First-principles data

[r2SCAN+rVV10] Y2GaSb (Cmcm): formation energy per atom = -1.04 eV/atom
[r2SCAN] YFe3Si2 (P6/mmm): real permittivity ε′ at 633 nm = -1.5, ε2 at 633 nm = 23
[r2SCAN] Ni3VSe2S2 (Cmm2): bulk elastic modulus = 48 GPa
[r2SCAN+U] chalcomenite (CuSeO3·2H2O): cell volume per atom = 10.1 A^3/atom; vs measured: volume = 10.28 Å³/atom (diffraction)
[r2SCAN] Zr3GeP (Cmcm) (remark: metallic, and in good metals electrons carry most of the heat): Pugh's ductility index (B/G) = 2.26, longitudinal speed of sound = 5.64 km s⁻¹, transverse elastic wave velocity vt = 2.98 km s⁻¹, Debye-averaged speed of sound = 3.33 km s⁻¹, Debye temperature = 364 K, minimum lattice thermal conductivity = 0.87 W m-1 K-1
[r2SCAN+rVV10] Ca2LaMgN (P4/mmm): unscreened plasma frequency = 2.20 eV, Fermi velocity vF (rms) = 3.39 ×10⁵ m/s, ρ0λ product = 37.2 ×10⁻¹⁶ Ω m², smallest principal plasma frequency = 2.03 eV, Drude plasma energy (maximum over directions) = 2.29 eV, figure of merit ρλ along the optimal transport axis = 35.5 ×10⁻¹⁶ Ω m²
[r2SCAN] Zr6C4P (Cmcm): real permittivity ε′ at 633 nm = 5.8, ε2 at 633 nm = 15
[HSE06] ZrTiSnC (P-3m1): calculated bandgap energy = 0.00 eV
[r2SCAN] LaPdAu4 (P-6m2): ⟨q_Bader⟩(La) = 1.76 e, ⟨q_Bader⟩(Pd) = -0.29 e, ⟨q_Bader⟩(Au) = -0.37 e
[r2SCAN] BaAgGaSn2 (I-4m2): ρλ product along the least favorable axis = 43.0 ×10⁻¹⁶ Ω m²
[r2SCAN] ZrCo3 (R-3m): logarithmic volume derivative of the magnetic moment = 1.32, bulk modulus (K) = 166 GPa
[r2SCAN+rVV10 shifted to the HSE06 gap] dehydroxylated pyrophyllite (Al2Si4O11): direct optical absorption onset E_onset at 1 μm⁻¹ = 6.66 eV, calculated onset–gap separation (E_onset − E_gap) = 0.55 eV, direct optical absorption onset E_onset at 10 μm⁻¹ = 9.03 eV, direct contribution to the absorption coefficient at 589 nm = 0.00 per μm, ideal PCE at 0.5 μm absorber thickness (direct transitions only) = 0.0 %